DFT results

Task: estimate the r2SCANh result for Sr2Fe2O5 (Fmmm).
Answer: calculated smallest direct gap 2.73 eV, density 5.00 g/cc and formation energy with respect to competing phases 29 meV atom⁻¹
Experimentally, Sr2Fe2O5 (Ima2) has a band gap of 2.0 eV (film, optical transmission edge).